Calculated properties

MgGeO4H2 [P21, monoclinic] by HSE06+D3 → computed band gap 5.7 eV
MgHg3O4 [C2] by r²SCAN+rVV10 → computed band gap 1.8 eV
lanthanum molybdenum sulfide La3MoS6 [Pnnm, orthorhombic] by r²SCAN+rVV10 → computed band gap 0.6 eV
scandium nickel silicide ScNi4Si3 [Amm2, orthorhombic] by r²SCAN → computed band gap 0.0 eV
MgGeO3 (magnesium metagermanate) [P63/mmc, hexagonal] by DD-RSH-CAM with spin-orbit coupling → computed band gap 5.3 eV; vs measured: MgGeO3 (Pbca): optical gap 5.68 eV (polycrystal, 295 K, diffuse reflectance)
strontium scandium oxide Sr2Sc2O5 [C2/m, monoclinic] by DD-r²SCANH with spin-orbit coupling → computed band gap 6.5 eV
Hf2O3Se [P-1, triclinic] by r²SCAN+rVV10 → computed band gap 2.1 eV
Rh2Pd2CdZn3 [P4/mmm] by HSE06 → computed band gap 0.0 eV
Sr2AuBi intermetallic [Fm-3m, cubic] by HSE06 with spin-orbit coupling → computed band gap 0.4 eV
tungsten manganese aluminum silicide WMn3Al4Si4 [C2, monoclinic] by r²SCAN → computed band gap 0.0 eV
scandium vanadium cobalt boride ScVCoB6 [Pmma, orthorhombic] by r²SCAN → computed band gap 0.0 eV
Sc2CBr2 [P-3m1, trigonal] by HSE06 → computed band gap 1.5 eV
indium titanium nitride In2Ti4N5 [R-3m, rhombohedral] by r²SCAN → computed band gap 0.0 eV
silver gold sulfide AgAuS [P21/m, monoclinic] by HSE06 → computed band gap 0.8 eV
magnesium ruthenium antimonide MgRu3Sb3 [P1, triclinic] by r²SCAN+rVV10 → computed band gap 0.0 eV
Nb3SbS6 [R3m, rhombohedral] by r²SCAN+rVV10 → computed band gap 0.0 eV
cobalt manganese oxide CoMn2O5 [Cmcm, orthorhombic] by r²SCAN+U → computed band gap 0.0 eV
Rb2KZrTeBrF4 [I4mm] by HSE06 → computed band gap 4.0 eV
HgBH4 [P42/mnm, tetragonal] by HSE06 with spin-orbit coupling → computed band gap 4.2 eV
AlCd2AsS2 [Imm2, orthorhombic] by HSE06 → computed band gap 2.2 eV
Cu7O7AsF5 [Fdd2, orthorhombic] by r²SCAN → computed band gap 0.6 eV
Ba4PbC3 [C2/m] by HSE06 → computed band gap 0.5 eV
Sn3(PO4)P [P3] by r²SCAN+rVV10 → computed band gap 1.4 eV
Hg3(BH4)2Te2 [C2] by r²SCAN+rVV10 → computed band gap 2.6 eV
bismuth ruthenium oxide BiRuO4 [Pna21, orthorhombic] by HSE06 → computed band gap 1.4 eV
potassium copper antimonide K2CuSb [Cmcm, orthorhombic], spin-unpolarized by r²SCAN → computed band gap 1.3 eV
cesium silver zinc arsenide Cs2Ag2ZnAs2 [C2/m, monoclinic] by HSE06 with spin-orbit coupling → computed band gap 2.5 eV
copper aluminum tungsten nitride CuAlW2N4 [Pnnm, orthorhombic] by HSE06 → computed band gap 1.6 eV
NO2 (nitrogen(IV) oxide) [C2221, orthorhombic] by rev-vdW-DF2 → computed band gap 0.8 eV
AgFeO4Se [P-1, triclinic] by r²SCAN+U+rVV10 → computed band gap 2.1 eV
CdAs2 (cadmium diarsenide) [I4122, tetragonal] by HSE06 → computed band gap 0.9 eV; vs measured: band gap 1.0 eV (tetragonal)
Ti2ON2 [Iba2] by r²SCANh → computed band gap 1.9 eV